Calculated properties

formula; space group; case; functional; result; expt.
NaAlPH; P6_3mc; -; HSE06; theoretical direct gap Eg^dir 3.79 eV; -
rhombohedral germanium selenide; -; -; r²SCAN+rVV10; "mass density 5.49 g/cm³; decomposition energy ΔEd (compound minus competing phases) 54 meV atom⁻¹; E_coh 3.57 eV atom⁻¹"; "GeSe (Pnma): cohesive energy 642 kJ/mol (heats of formation); GeSe (orthorhombic, Pnma): density 5.52 g/cm³"
holmium oxide (Ho2O3); Ia-3; -; r²SCAN; "shear modulus G 70 GPa; E-modulus 183 GPa"; shear modulus 65.5 GPa (extrapolated to zero porosity, at room temperature, by sonic resonance, on a polycrystal), Young's modulus 175 GPa (powder, sonic resonance)
LiSbTeO6; R3; temperature: 600, bands: hse06, carriers: electrons, doping: 19; r²SCAN's bands fitted to HSE06's (with spin-orbit coupling); bandgap of the input band structure (HSE06 with SOC) 3.23 eV; -
WCo3; P-6m2; -; r²SCAN; formation energy per atom 0.30 eV atom⁻¹; -
VRh2; Cmcm; -; r²SCAN; incompressibility 242 GPa; -
NdRu2B2; Fddd; (101) surface; r²SCAN; vacuum work function 3.66 eV; -
rutile tin dioxide; -; -; HSE06; theoretical direct gap Eg^dir 2.92 eV; band gap 3.5 eV (n-type electrode)
AgMg2InS4; Cm; -; strained cells' stresses (r²SCAN); longitudinal elastic constant cl (input to AMSET) 78 GPa; -
CaNi3(CO3)4; R32; -; r²SCAN+U; atomic volume 10.0 Å³ per atom; -
CaCuAl4; Cmcm; (010) surface; r²SCAN+rVV10; vacuum work function 4.08 eV; -
MgZr(BO3)2; R-3; -; r²SCAN; atomic volume 9.9 Å³ per atom; -
LaMoO4; P2_1/c; spin polarization neglected; HSE06; atomic volume 13.3 Å³ per atom; -
L12 scandium trialuminide; -; -; r²SCAN, with independent particles; "optical constant k of the film at 193 nm 2.73; n_film(193 nm) 0.79; thickness giving an optical density (OD) of 3 at a wavelength of 193 nm 41 nm"; -
Li4Sn3O8; R-3m; -; Boltzmann equation in the hybrid HSE06; mode-averaged relative phonon linewidth ⟨Γ/ω⟩ (HSE06 + BTE, 300 K) 27.41 %; -
γ-Zn3(PO4)2; P21/c; -; r²SCAN; incompressibility 82 GPa; -